{"compound": "Na4HI3", "space_group": "Pm-3m, #221", "method": "GGA-PBEsol", "remark": "doubtful: the cell and its end members may not have kept one structure", "excess enthalpy over a mechanical mixture of Fm-3m NaI and Fm-3m NaH [meV per atom]": 111.8}
{"compound": "cubic CdF2", "system": "P = 5 GPa", "method": "PET-OMAD-S (machine-learned potential)", "remark": "without LO-TO splitting", "highest phonon wavenumber at q = 0 (without LO–TO splitting) [cm-1]": 325, "experimental value": "CdF2 (Fm-3m) at ambient pressure: highest zone-centre phonon 315 cm⁻¹ (300 K, Raman scattering)"}
{"compound": "sylvite (KCl)", "method": "GGA-PBE", "remark": "without LO-TO splitting", "highest phonon wavenumber at q = 0 (without LO–TO splitting) [cm-1]": 129, "experimental value": "highest zone-centre phonon 145.4 cm⁻¹"}
{"compound": "zinc-blende CdSe", "space_group": "F-43m, #216", "method": "GGA-PBEsol", "a [Å]": 6.090, "density ρ [g/cc]": 5.629, "average nearest-neighbor distance ⟨d_NN⟩ [Å]": 2.637, "shortest bond length from Cd to its first coordination sphere [Å]": 2.637, "distance from cadmium to the furthest atom in its first coordination sphere [Å]": 2.637, "experimental value": "a = 6.052 Å (cubic), density 5.66 g/cm³ (zinc blende)"}
{"compound": "Ba2N", "space_group": "R-3m, #166", "system": "shear strain of +4.5% between the [11-20] and [0001] directions", "method": "revPBE", "computed band-gap energy [eV]": 0.0, "experimental value": "unstrained Ba2N (R-3m): band gap 0 eV (metallic, no gap)"}
{"compound": "hcp Lu", "system": "+3% biaxial (0001) strain at constant perpendicular cell length", "method": "GGA-PBE", "remark": "without LO-TO splitting", "highest phonon wavenumber at q = 0 (without LO–TO splitting) [cm-1]": 114}
{"compound": "antiperovskite Lu3InN", "space_group": "Pm-3m", "method": "PET-OMAD-S (machine-learned potential)", "E_form [eV/atom]": -1.0}
{"compound": "hexagonal close-packed Re", "system": "+3% biaxial strain parallel to (10-10)", "method": "GGA-PBEsol", "remark": "doubtful", "mean carrier speed at the Fermi energy [10⁵ m/s]": 4.994}
{"compound": "hcp Sc", "space_group": "P63/mmc", "method": "LDA", "DOS within ~0.2 eV of E_F [states/eV per atom]": 1.928, "mean carrier speed at the Fermi energy [10⁵ m/s]": 2.455, "orientationally averaged unscreened plasma frequency [eV]": 3.973, "Drude plasma frequency for light polarized in the basal plane [eV]": 3.251, "intraband plasma frequency ω_p (E ∥ c) [eV]": 5.120, "product of resistivity and electron mean free path, averaged over directions [10⁻¹⁶ Ω m²]": 8.615}
{"compound": "KO3Br", "space_group": "R3m, #160", "system": "+1.2% biaxial strain parallel to (0001)", "method": "SevenNet-0 (machine-learned potential)", "strain energy [meV per atom]": 0.804, "average of the two in-plane principal stresses (tension taken as positive) [GPa]": 0.599}
{"compound": "Ir3Rh", "space_group": "Pm-3m", "method": "PET-OMAD-S (machine-learned potential)", "S-wave velocity of the polycrystalline material [km/s]": 3.426, "θ_D from the mean sound velocity [K]": 470.1}
{"compound": "Ca2PI", "space_group": "R-3m", "method": "LDA", "cell volume per atom [Å^3/atom]": 28, "experimental value": "volume 29.75 Å³/atom (diffraction)"}